Calculated properties

orthorhombic Al4P2AsSb in Amm2, orthorhombic, neutral P vacancy defect, 48-atom host supercell
functional: r²SCAN
remark: doubtful: the moment doesn't fit the electron count, so bands are partly filled on this k-mesh
calculated largest Eg near the Fermi energy: 0.247 eV
calculated highest occupied to lowest unoccupied eigenvalue gap: 0.000 eV

monoclinic TlHfS2F in P21/m, monoclinic, (010) face, slab thickness = 5.5 Å
functional: SevenNet-l3i5 (machine-learned potential)
specific surface energy: 0.4 J/m2

orthorhombic Ti2Cr2CuTe8 in Imm2, orthorhombic
functional: PBEsol+DMFT
largest paramagnetic-state d-shell local moment at long times: 3.380 μB
max. instantaneous d moment: 3.595 μB

cubic Co2AlGe in Fm-3m, cubic
functional: HSE06
density of states within about 0.4 eV of the Fermi energy: 0.227 states/eV per atom
spin polarisation in the vicinity of the Fermi level: 5.49 %
highest spin magnetic moment among all atomic sites: 1.008 μB

cubic Nb in Fd-3m, cubic
functional: MEAM (force field)
average volume per atom: 19 Å3/atom
measured: Nb (Im-3m): volume = 17.98 Å³/atom (diffraction)

hexagonal Zr6VGa2 in P-62m, hexagonal, (10-10) face, slab thickness = 19.6 Å
functional: optB88-vdW
density of states within about 0.2 eV of the Fermi energy: 1.071 states/eV per atom

hexagonal Ti4AgC3 in P63/mmc, hexagonal
functional: PBEsol
E_form: -0.8 eV per atom

ε-In2S3, substitutional Nb on the In site, 1 in every 12 substituted
functional: r²SCAN
energy of substitution: -0.5 eV